| compound | symmetry | case | method | remark | formation energy from the elements [eV atom⁻¹] | measured |
|---|---|---|---|---|---|---|
| Ge4OF6 | R3 | - | rev-vdW-DF2 | - | -2.0 | - |
| IrPt2Cu3 | Pmmm | - | SevenNet-l3i5 (machine-learned potential) | - | -0.1 | - |
| La4Pb3 | R-3 | - | PET-MAD-S 1.6 (machine-learned potential) | - | -0.8 | La4Pb3 (I-43d): formation enthalpy -489 kJ/mol (give or take 0.022, at 300 K, by direct isoperibol calorimetry) |
| L21 MnCo2Sb | - | - | OFR2 | - | -0.1 | - |
| In3GaSb4 | P4/mmm | - | DFT (r2SCAN) | - | 0.0 | - |
| Hf4BO3 | Pm-3m | - | DFT (PBEsol) | - | -2.0 | - |
| RaP2O6 | P-31m | - | hybrid DFT (HSE06) | - | -2.4 | - |
| TiTaS2Te2 | P3m1 | - | vdW-DF2 | - | -0.9 | - |
| TaCo | Cmcm | - | DFT (r2SCAN) | - | -0.1 | - |
| PbAl2S4 | I422 | - | rSCAN | doubtful: it includes the strain energy of another functional's geometry | -1.1 | - |
| SbOCl | P4/nmm | - | GAM | - | -1.0 | SbOCl (monoclinic, P21/c): formation enthalpy -374 kJ/mol |
| Zr7AlN2 | Fm-3m | - | PET-MAD-S 1.6 (machine-learned potential) | - | -1.0 | - |
| MgTaAu6 | P4/mmm | - | SevenNet-0 (machine-learned potential) | - | -0.2 | - |
| Zn2SeTe | R3m | R3m ordering, 38% unlike pairs | DFT (PBEsol) | - | -0.5 | - |
| Sc6Ru3Pt2 | Immm | - | hybrid DFT (HSE06) | - | -0.9 | - |
| Pd4NiCoSn2 | Pmmm | - | DFT (LDA) | doubtful: it includes the strain energy of another functional's geometry | -0.3 | - |
| CI2Se4 | Pna21 | - | PET-OMat-S+D3(BJ) (machine-learned potential) | doubtful: it relaxed to a cell whose proportions differ from the given one's by over 8% | 0.1 | - |
| LiMnAs | P4/nmm | - | MACE-MPA-0 (machine-learned potential) | not the ground state | -0.3 | - |
| Cu2TiTe3 | P21/m | - | r2SCAN+D3(BJ) | doubtful: it includes the strain energy of another functional's geometry | -0.5 | - |
| HfIrFeB2 | I-4m2 | - | hybrid DFT (HSE06) | - | -0.4 | - |
| ScZnBi | I4/mmm | - | DFT (PBEsol) | - | -0.3 | - |
| Sr2CdGeN | P21/m | - | hybrid DFT (HSE06) | - | -0.4 | - |
| IrGe | P63mc | - | PET-OMAD-S (machine-learned potential) | - | 0.3 | IrGe (Pnma): formation enthalpy -66.21 kJ/mol, or -0.3431 eV/atom (direct synthesis calorimetry) |
| Cu2BiSbS2H4 | Amm2 | - | DFT (r2SCAN) | - | 0.3 | - |
| Ti9Mn3CN2 | P-3m1 | - | hybrid DFT (HSE06) | - | -0.7 | - |
| BaBiPO6 | P312 | - | hybrid DFT (HSE06) | - | -1.8 | - |
| Hf5ZrAlAs2 | Amm2 | - | DFT (PBEsol) | - | -0.7 | - |
| Cr4HfSe8 | P-3m1 | - | DFT (LDA) | doubtful: it includes the strain energy of another functional's geometry | -0.6 | - |
| Ta2Co3Al | P4/mmm | - | vdW-DF-C09 | doubtful: it includes the strain energy of another functional's geometry | -0.3 | - |
| TaW2Mo5 | P4/mmm | - | hybrid DFT (HSE06) | doubtful: it includes the strain energy of another functional's geometry | -0.1 | - |
| YSi3 | I4/mmm | - | DFT (PBEsol) | - | -0.5 | - |
| CdSb2S4 | R-3m | - | rev-vdW-DF2 | - | -0.4 | - |